Simulation summary

crystal & space group & case & theory & remark & result & experimental value \\
\hline
Cs$_2$InNiF$_6$ & No. 225 & - & PBE+U & - & max. atomic spin moment m$_s$ 1.790 μ_B & - \\
Sc4GaN5 & R-3m & - & PET-OMAD-S (machine-learned potential) & - & formation energy per atom -1.71 eV per atom & - \\
rock-salt GaN & - & -1.5% equibiaxial strain in (001) & GFN1-xTB (tight binding) & without LO-TO splitting & highest-frequency Γ mode without LO–TO splitting 160 cm^-1 & unstrained GaN (F-43m): highest zone-centre phonon 552 cm⁻¹ \\
CoCuAl & No. 47 & - & MACE-MPA-0 (machine-learned potential) & without LO-TO splitting & highest-frequency Γ mode without LO–TO splitting 351 cm^-1 & - \\
CdO & No. 136 & - & PET-MAD-S 1.6 (machine-learned potential) & - & bulk modulus B 96 GPa & CdO (Fm-3m): bulk modulus 140 GPa \\
BaSrZr$_2$O$_6$ & No. 38 & +3.6% equibiaxial strain in (001) & SevenNet-0 (machine-learned potential) & - & strain-induced change in total energy 32.09 meV atom⁻¹; average in-plane normal stress (+ tensile, − compressive) 8.995 GPa & - \\
NbP & No. 109 & ε = +2% along [001], all other strain components zero & PBEsol & - & mean NN distance 2.536 Å; minimum first-shell distance around Nb 2.536 Å; longest Nb–X distance (X = first-shell neighbor) 2.537 Å & - \\
Hf$_2$ZrS$_6$ & - & sheet, ε$_{biax}$ = +2% in plane & HSE06@PBE & - & computed E$_g$ 2.36 eV & - \\